We ran PBEsol, quasi-harmonic to first order on La3S4 [I-43d] and found that its mean linear thermal expansion from 300 to 1000 K by PBEsol is 14.8 10⁻⁶/K, its mean linear thermal expansion at 300 K by PBEsol is 14.1 10⁻⁶/K, its mean Grüneisen parameter at 300 K by PBEsol is 2.01 and its thermal pressure coefficient at 300 K by PBEsol is 3.48 MPa/K. Experimentally, La3S4 (I-43d) has a linear thermal expansion coefficient of 11.4 10⁻⁶/K and a Grüneisen parameter of 1.32 (295 K, experimental thermodynamic value from Fütterer et al. 1988).
We ran HSE on SrNaSCl [P4/mmm] and found that its calculated band gap is 4.04 eV.
We ran GGA-PBEsol on Cu3Na3P2 [R-3m] and found that its electronic permittivity is 14.63, its lowest optical vibration at Γ is 96 cm⁻¹, its highest vibration at Γ, with the longitudinal shift is 411 cm⁻¹ and its mean frequency of the polar vibrations is 117 cm⁻¹.
We ran r2SCAN+rVV10 on rock-salt LaSe [Fm-3m] and found that its density is 6.44 g/cm³, its energy above competing phases is -128 meV/atom, its cohesive energy is 5.74 eV/atom and its states at Fermi level is 0.62 per eV per atom. In the lab, LaSe (Fm-3m) shows a cohesive energy of 1062 kJ/mol, or 5.503 eV per atom (extrapolated to 0 K from high temperature, Knudsen effusion mass spectrometry).
We ran r2SCAN+D4 on NbOBr3 [P-421m] and found that its magnetic moment is 0.00 μB/atom.
We ran r2SCAN, of the electrons alone, at long wavelengths on MgYLiSb2 [P3m1] and found that its refractive index is 3.370 and its birefringence is 0.105.
When WTlO3 [Pm-3m] is calculated with r²SCAN (remark: the magnetic order is undecided), the largest atomic moment is 0.06 μB, the magnetisation is 0.02 T, the size of the spin polarisation at Fermi level is 3 % and the lead of parallel spins over the best other order is 1 meV per magnetic atom.
We ran r²SCAN on NbPt3 [P21/m] and found that its root-mean-square Fermi velocity is 3.39 10⁵ m/s.
We ran GGA-PBEsol on InZr3N [Cmcm] and found that its magnetic moment is 0.00 μB/atom.
We ran r2SCAN+rVV10 on Li4Ge3Te6 [C2] and found that its formation energy is -0.54 eV/atom.
When Rh2H3 [R3m] is calculated with r²SCAN, the calculated band gap is 0.00 eV.
We ran r2SCAN+rVV10, averaged at 300 K on In2ZnS4 [P21/m] and found that its mean hole mass is 0.99 mₑ.
When BaCu2S2 [I4/mmm] is calculated with r2SCAN+rVV10, the calculated Kane energy of the transition across the least direct gap is 1.57 eV.
We ran r²SCAN on Zr2CuS4 [Fd-3m] and found that its logarithmic mean energy of the phonons that couple in r2SCAN is 17.7 meV, its London penetration depth without defects is 75 nm, its coherence length without defects in r2SCAN is 334 nm, its spread of the superconducting gap over the Fermi surface in r2SCAN is 49 % and its product of λ and the phonons' mean square energy in r2SCAN is 259 meV².
We ran r²SCAN on HgAs2O6 [P-31m] and found that its calculated band gap is 1.45 eV.
When Ca3PbSn2 [Cmcm] is calculated with r²SCAN, the width of the clear window above the lowest plasmon is 0.00 eV, the width of the hyperbolic range of photon energy is 0.00 eV, the chroma C* is 1, the lightness L* is 74, the redness a* is 0.00 and the yellowness b* is -1.